First-principles data

## ordered Cd0.75Zn0.25Se (space group #38), [010], [100] shear strain component = +1.2%
LDA results
calculated min. direct gap: 0.475 eV

## Ag2LaMg (space group #166)
MACE-MPA-0 (machine-learned potential) results
average volume per atom: 24.6 Å³/atom

## TiSe2 (space group #227)
GGA-PBEsol results
remark: without LO-TO splitting
highest Γ-point phonon frequency: 305 cm-1

## NaCl-type CdSe, (001) in-plane biaxial strain of +2%
PET-OMat-S (machine-learned potential) results
strain-induced change in total energy: 6.282 meV/atom
mean biaxial stress (tension positive): 2.012 GPa

## Cu2Ta3 (space group #139), at 4 GPa
SOGGA11 results
D(E) averaged from about 0.2 eV below to about 0.2 eV above EF: 0.582 states/eV per atom

## CaPt2Ge2 (space group I4/mmm)
r²SCAN results
ρ_calc: 10.08 g/cc
average nearest-neighbor distance: 2.666 Å
unit cell dimension a: 4.342 Å
c-axis length: 10.05 Å
mean distance between the platinum site and the 4 closest atoms: 2.502 Å

## double perovskite NbLa2LiO6, (001) in-plane biaxial strain of +0.5%
HSE results
calculated energy band gap: 5.06 eV

## MgGeAs2 (space group #33)
HSE results
remark: without LO-TO splitting
highest Γ-point phonon frequency: 298 cm-1

## Mo2TaSiC4 (space group #156)
GGA-PBEsol results
D(E) averaged from about 0.2 eV below to about 0.2 eV above EF: 0.123 states/eV per atom
Hill shear modulus: 71.30 GPa
Young's modulus E in the Hill approximation: 193.4 GPa
C11: 357.9 GPa
C12: 277.0 GPa
C13: 130.7 GPa

## Pb3Sn2SeTe4 (space group R3m)
GGA-PBEsol results
remark: without LO-TO splitting
highest Γ-point phonon frequency: 135 cm-1

## Al3Pt5 (space group #65)
LDA results
ΔHf: -0.93 eV per atom
expt.: Al3Pt5 (Pbam): formation enthalpy -704 kJ/mol, or -0.9121 eV/atom (quoted from the de Boer and Pretorius compilations)

## GaInMg2Ba (space group #107)
GGA-PBEsol results
D(E) averaged from about 0.2 eV below to about 0.2 eV above EF: 0.501 states/eV per atom
Hill shear modulus: 26.47 GPa
Young's modulus E in the Hill approximation: 64.78 GPa
C11: 76.09 GPa
C12: 14.01 GPa
C13: 27.08 GPa